C [Fd-3m], +1.2% biaxial strain in the (001) plane by DFT (PBEsol) => volume 6 Å3/atom; vs lab value: unstrained C (Fd-3m): volume = 5.67 Å³/atom (293 K, diffraction)
tetragonal Sr$_{2}$NbTiO$_{6}$ [P4/mmm] by MACE-MPA-0 (machine-learned potential) => volume 13 Å3/atom
orthorhombic ordered PtSi$_{0.5}$Ge$_{0.5}$ [Pmc2$_{1}$], biaxial ε$_{∥}$ = +1%, (001) plane by PET-OMat-S (machine-learned potential) => volume 16 Å3/atom
NaMgAs [P4/nmm], +1.5% uniaxial strain along [001] by DFT (PBE) => volume 24 Å3/atom; vs lab value: unstrained NaMgAs (P4/nmm): volume = 23.26 Å³/atom (diffraction)
rhombohedral Hf$_{2}$Zr$_{2}$CN$_{2}$ [R3m], biaxial ε$_{∥}$ = -0.75%, (0001) plane by DFT (PBE) => volume 14 Å3/atom
TaWMo2Se8 [Pmm2], +3% biaxial strain in the (010) plane by GFN1-xTB (tight binding) => volume 20 Å3/atom
ScInO3 [P63/mmc] by DFT (PBEsol) => volume 13 Å3/atom
zinc-blende aluminium arsenide by GFN1-xTB (tight binding) => volume 22 Å3/atom; vs lab value: volume = 22.67 Å³/atom (diffraction)